Calculations on tetragonal LiNiO₂ [I4₁/amd] with r²SCAN+U yield a formation energy per atom of -1.5 eV per atom. Experiment gives LiNiO2 (R-3m) a formation enthalpy of -593.2 kJ/mol (powder, 298 K, high-temperature oxide melt drop solution calorimetry).